formula	space group	theory	mean atomic volume [Å³ per atom]	observed
Zr2Mo3Ir	R-3m	HSE06 hybrid DFT	17.5	-
cesium neodymium oxide (CsNdO2)	R-3m	r2SCAN meta-GGA	20.0	CsNdO2 (P63/mmc): volume = 20.03 Å³/atom (diffraction)
MgNi4Sb	F-43m	r²SCAN+rVV10	13.0	-
barium copper selenide (Ba2Cu3Se5)	Cmmm	MACE-MPA-0 (machine-learned potential)	27.9	-